Calculated properties

NdOCl (P4/nmm), +1.5% uniaxial strain along [100], other dimensions held; DFT-PBEsol; ⟨d_NN⟩: 2.555 Å; shortest Cl–X distance (X in the first shell): 3.075 Å; distance from chlorine to the furthest atom in its first coordination sphere: 4.016 Å
Mo2N (I41/amd); SevenNet-l3i5 (machine-learned potential); atomic volume: 12 Å³/atom [measured: volume = 11.76 Å³/atom (diffraction)]
KNa2SbBr6 (P4/m); r2SCAN+rVV10; hole effective mass (harmonic mean over directions): 0.444 m_0
TlNiGaF6 (P-31c); PBE+U; net spin moment: 0.0 μB/atom
CdMgSSe (P3m1), +1.5% biaxial strain in the (0001) plane; DFT-PBEsol; E(ε) − E(0): 2.914 meV per atom; mean in-plane normal stress in the tension-positive convention: 1.242 GPa
Sc₂Nb₂CN₃ (R-3m); PET-MAD-S 1.6 (machine-learned potential) (remark: without LO-TO splitting); highest optical phonon frequency at Γ: 676 1/cm
PdPtSi (P-62m), on the lattice of PdNiSi; DFT-PBE; electronic DOS in a window of about ±0.2 eV centered on the Fermi energy: 0.154 states/eV per atom
Bi₂O₂Se (I4/mmm), -4.5% uniaxial strain along [001]; mBJ; calculated lowest direct band-gap energy E_dir: 1.849 eV
GdNi₄Sn₂ (P4₂/mnm); PBE+U; atomic volume: 17 Å³/atom
zinc-blende SiGe; Tersoff (force field); energy per atom referenced to the C2/m structure: 1.67 meV per atom
NbTeF₂ (P4/mmm), +3.6% biaxial strain in the (001) plane; DFT-PBEsol; atomic volume: 23 Å³/atom
SnSSe (P3m1), P3m1 order with 40% unlike pairs; PBE+D3(BJ); density: 5.315 g/cm3; ⟨d_NN⟩: 2.645 Å; a: 3.749 Å; c-axis lattice parameter: 29.48 Å
FePt₂Ni₃ (P4/mmm), +2% biaxial strain in the (001) plane, other dimensions held; DFT-PBEsol; net spin moment: 0.9 μB/atom
HgZnCl₄, isolated sheet; DFT (LDA); calculated lowest direct band-gap energy E_dir: 2.351 eV
ScN (P6₃/mmc); SevenNet-l3i5 (machine-learned potential); atomic volume: 12 Å³/atom [measured: ScN (Fm-3m): volume = 10.94 Å³/atom (diffraction)]
Zn₂SeTe (R3m); DFT-r2SCAN; bulk elastic modulus: 56 GPa